First-principles data

DFT (PBE) run on LaTiAl2O6 (space group R32) finished: formation energy from the elements = -2.94 eV atom⁻¹
DFT (LDA) run on NbSe2, sheet finished: electronic density of states near the Fermi level (within about 0.2 eV) = 0.698 states/eV per atom
DFT (LDA) run on Pb5SSeTe3 (space group I4mm) finished: cell volume per atom = 29.7 Å3/atom
MACE-MPA-0 (machine-learned potential) run on La3TaO7 (space group Cmmm), +1% biaxial strain in the (001) plane finished: E_strained − E_unstrained = 2.007 meV per atom, mean biaxial stress (tension positive) = 2.043 GPa
MACE-MPA-0 (machine-learned potential) run on Fe8PtNi3 (space group P-3m1) finished: formation energy from the elements = 0.06 eV atom⁻¹
SevenNet-0 (machine-learned potential) run on Ba2TiTaO6 (space group P4/mmm), +1.12% shear strain between [100] and [001] finished: lowest optical-branch frequency at the BZ center (negative for an imaginary mode) = 88.60 cm⁻¹
PBE+D3(BJ) run on Bi8Te9 (space group R-3m), ε_[11-20] = +2.25%, uniaxial finished: E_strained − E_unstrained = 2.357 meV per atom, stress along the uniaxial loading direction (positive for tension) = 0.992 GPa
DFT (PBEsol) run on ReSeTe (space group P-6m2) (remark: doubtful: it includes the strain energy of another functional's geometry) finished: formation energy from the elements = 0.09 eV atom⁻¹
DFT (PBEsol) run on MnCo4Ni3 (space group P-4m2), -1.6% (100) biaxial strain finished: lattice parameter c = 6.832 Å, ρ_calc = 9.300 g/cc, average nearest-neighbor distance = 2.408 Å, shortest Co–X distance (X in the first shell) = 2.392 Å, largest Co–ligand distance in the first coordination shell = 2.498 Å, strain component in the direction normal to (100) = 1.811 %
PET-MAD-S 1.6 (machine-learned potential) run on Zn5S4Se (space group R3m) finished: formation energy from the elements = -0.99 eV atom⁻¹
PET-OMAD-S (machine-learned potential) run on Ga2AlPAs2 (space group I-4m2) finished: cell volume per atom = 21.9 Å3/atom
DFT (PBEsol) run on Si4Ge3C (space group P-43m), ε_[111] = -0.5%, uniaxial (remark: doubtful: it includes the strain energy of another functional's geometry) finished: E_strained − E_unstrained = -0.256 meV per atom
DFT (r2SCAN) run on Hf4CN3 (space group C2/m), C2/m atomic arrangement with 42% mixed pairs finished: formation energy from the elements = -1.84 eV atom⁻¹
revPBE run on Hf3SnO8 (space group P-43m) finished: cell volume per atom = 11.5 Å3/atom
PBE+U run on Li3Ni2NbO6 (space group C2/m) finished: cell volume per atom = 9.3 Å3/atom
GW (G₀W₀@PBEsol) run on AlBN2 (space group P-6m2), at p = 2 GPa finished: calculated E_gap = 3.59 eV
DFT (PBEsol) run on CdZnGeO4 (space group Imma) finished: electron band mass = 0.20 m₀
DFT (PBE) run on GdCuSn (space group P63mc), -1% uniaxial strain along [1-100] finished: cell volume per atom = 22.2 Å3/atom
DFT (r2SCAN) run on TiO2-B (remark: doubtful: it includes the strain energy of another functional's geometry) finished: energy per atom referenced to the Pbcn structure = -2.12 meV per atom
DFT (PBEsol) run on tetragonal CsO2 finished: cell volume per atom = 22.2 Å3/atom [observed: volume = 24.55 Å³/atom (diffraction)]
DFT (PBEsol) run on Nb3AsP2 (space group Cm), Cm atomic arrangement with 25% mixed pairs finished: ρ_calc = 7.162 g/cc, average nearest-neighbor distance = 2.528 Å, lattice constant a = 11.86 Å, b-axis length = 3.356 Å, lattice parameter c = 10.09 Å, conventional-cell β = 106.4 °
DFT (PBE) run on PbGeZrTiO6 (space group Pmm2) finished: electron band mass = 0.41 m₀
DFT (r2SCAN) run on TiCo2Hg (space group Fm-3m) (remark: doubtful: the run may have ended in a false, metastable or unconverged electronic or spin state) finished: C44 = 83.61 GPa
MACE-MPA-0 (machine-learned potential) run on GeSc2Se2Te2 (space group Imm2), at p = 1 GPa finished: cell volume per atom = 26.2 Å3/atom
DFT (PBE) run on BaSrHf2O6 (space group R3m), on the lattice of BaSrTi2O6 finished: electron band mass = 0.44 m₀
PET-OMAD-S (machine-learned potential) run on YSe (space group Fm-3m), lattice fixed to that of YTe (remark: without LO-TO splitting) finished: highest-frequency Γ mode without LO–TO splitting = 140 cm⁻¹
DFT (r2SCAN) run on Co (space group Im-3m) finished: net spin moment = 1.87 Bohr magnetons per atom [observed: saturation moment per atom = 1.41 μB (bcc)]
vdW-DF run on Cs4RhCuC4 (space group P-3m1), +3% (11-20) biaxial strain finished: E_strained − E_unstrained = 17.78 meV per atom, mean biaxial stress (tension positive) = 2.922 GPa
MACE-MPA-0 (machine-learned potential) run on Mg2TiSiO6 (space group R3) finished: C44 = 77.12 GPa, ν (Hill average) = 0.264, longitudinal sound speed in the polycrystalline material = 8.852 km/s, aggregate shear-wave velocity V_S = 5.015 km/s, Debye temperature from elastic constants = 776.0 K
DFT (r2SCAN) run on Ca3P4 (space group Fdd2) finished: harmonic average of the effective mass of holes over crystal directions = 1.314 m₀
DFT (PBEsol) run on NbWAsP3 (space group Cm), +2.4% (001) biaxial strain finished: electronic density of states near the Fermi level (within about 0.2 eV) = 0.456 states/eV per atom, E_strained − E_unstrained = 15.15 meV per atom, mean biaxial stress (tension positive) = 6.092 GPa
DFT (PBEsol) run on Pb2HfTiO6 (space group P4mm), +0.8% (001) biaxial strain finished: harmonic average of the effective mass of holes over crystal directions = 0.549 m₀